Calculated properties

LDA gives a B_C center (next to 1 Si) in ZrSiC2 (R3m, rhombohedral) (1 in every 14, with +3.6% equibiaxial strain parallel to (0001) in the ordered crystal's frame) (remark: doubtful: it includes the strain energy of another functional's geometry) a substitution energy E_sub of 2.2 eV.
Experiment gives Al0.2In0.8P (P63mc) a band gap of 1.8 eV (nanostructure, 300 K, broad cathodoluminescence peak assigned to the shell). PBEsol gives In4AlP5 (I-4) a calculated largest energy gap near the Fermi level of 1.047 eV and a calculated energy of the lowest unoccupied state relative to the highest occupied state of 1.047 eV.
TPSS gives a neutral Se vacancy (next to 3 Ta) in TaWS2Se2 (P3m1) (24-atom cell, from the pure elements) (remark: doubtful: it includes the strain energy of another functional's geometry) an E_form of 2.3 eV.
PET-OMat-S (machine-learned potential) predicts that Y2ScGaAl2N6 (C2, monoclinic) (remark: doubtful: the cell and its end members may not have kept one structure) has an energy of mixing ΔE_mix (reference states: YScAlN3 and YGaAlN3, both in space group Imm2) of 9.612 meV atom⁻¹.
PBE+D3 gives an InGaAlSb3(100) slab (Imm2, orthorhombic) (8.9 Å thick film) (remark: doubtful: it includes the strain energy of another functional's geometry) a surface energy per unit area of 0.6 J/m².
Measurements on Ca3SiO (Pnma) find a volume of 20.98 Å³/atom (diffraction). PBEsol predicts that Ca3SiO (Imma, orthorhombic) has an atomic volume of 20 A^3/atom.
r2SCAN gives Rb2B2SeS5 (P2_1, monoclinic) a calculated density of 2.931 g/cm³, a mean nearest-neighbour (NN) spacing of 2.231 angstrom, a unit-cell parameter a of 5.836 angstrom, a lattice parameter b of 12.11 angstrom, a cell parameter along the c axis of 7.135 angstrom and a conventional unit cell angle β of 104.1 degrees.
PBE predicts that TiCoGe (P31m, trigonal) has an atomic volume of 14 A^3/atom.
As measured, bulk AgInSe2 (chalcopyrite, I-42d) has a band gap of 1.24 eV. HSE06 predicts that a chalcopyrite silver indium selenide(110) slab (I-42d, tetragonal) (8.8 Å thick film) has a calculated direct band gap of 1.874 eV.
r2SCAN gives a CoNiAl5(010) slab (Cm, monoclinic) (7.0 Å thick film) (remark: doubtful: it includes the strain energy of another functional's geometry) a surface energy per unit area of 1.4 J/m².
In experiments on bulk SiO2 (P42/mnm), the optical gap is 8.75 eV (single crystal, 290 K, optical absorption threshold). PW91 gives an α-quartz silica(0001) slab (P3_221, trigonal) (10.9 Å thick film) a calculated direct band gap of 3.998 eV.
PBE gives a neutral V_In center (site 3 of 4) in In2GaN3 (P3m1, trigonal) (36-atom supercell) a mean radial shift ⟨Δr⟩ of the defect's first neighbours (negative if inward) of 0.150 angstrom and a largest displacement of a host atom of 0.215 angstrom.
LDA gives a two-dimensional structure of MoSTe (R3m, rhombohedral) (5 ML) (remark: doubtful) an electron work function of 3.6 eV.
LDA predicts that a neutral Nb_Al center (next to 8 Al, 2 Nb and 2 W) in NbWAl6 (P4/mmm, tetragonal) (supercell size: 32 atoms, reference: pure elements) (remark: doubtful: it includes the strain energy of another functional's geometry) has an E_form of 1.1 eV.
PET-MAD-S 1.6 (machine-learned potential) predicts that Mg2ZnHgSTe3 (Pmm2) has a K0 of 42 GPa.
PBE+D3(BJ) gives a neutral V_S center (next to 3 Ta) in TaMoS4 (P-6m2, hexagonal) (24-atom supercell) a density of states within about 0.4 eV of the Fermi energy of 0.250 states/eV per atom.
r2SCAN predicts that a W4Mo(0001) slab (R-3m, rhombohedral) (13.6 Å thick film) has an electron work function of 4.3 eV.
PBE gives a HfSnO4(010) slab (Cmmm, orthorhombic) (6.8 Å thick film) an electron affinity of 5.2 eV.
LDA predicts that a two-dimensional structure of ScNbPTe2 (R3m, rhombohedral) (3 ML) (remark: doubtful) has an electron work function of 4.9 eV.
EAM (force field) predicts that Zr2WMoAl12 (Pmmm) (remark: doubtful: it relaxed to a cell whose proportions differ from the given one's by over 8%) has an elastic Debye temperature θD of 217.1 K.
HSE06@PBE predicts that an Ag2ClBr(11-20) slab (R-3m, rhombohedral) (3.9 Å thick film) has an ionization potential (IP) of 7.0 eV.
LDA gives Au substituting for Cu in Mg2Cu3Ag (R-3m) (8.33% Au) a unit-cell parameter a of 4.937 angstrom, a cell parameter along the c axis of 12.78 angstrom, an average distance from the impurity site to the 6 nearest atoms of 2.600 angstrom and a ΔV_atom/V_atom of 2.037 %.
PBEsol predicts that a BeZnO2(110) slab (I-42d, tetragonal) (4.6 Å thick film) has a calculated E_gap of 2.7 eV.
Measurements on GaTe0.5Se0.5 (alloy, monoclinic, C2/m) find a band gap of 1.8 eV (nanostructure, photoluminescence). PBEsol+D3(BJ) predicts that a two-dimensional structure of Ga2TeSe (R3m, rhombohedral) (1 monolayer) has a calculated E_gap of 1.2 eV.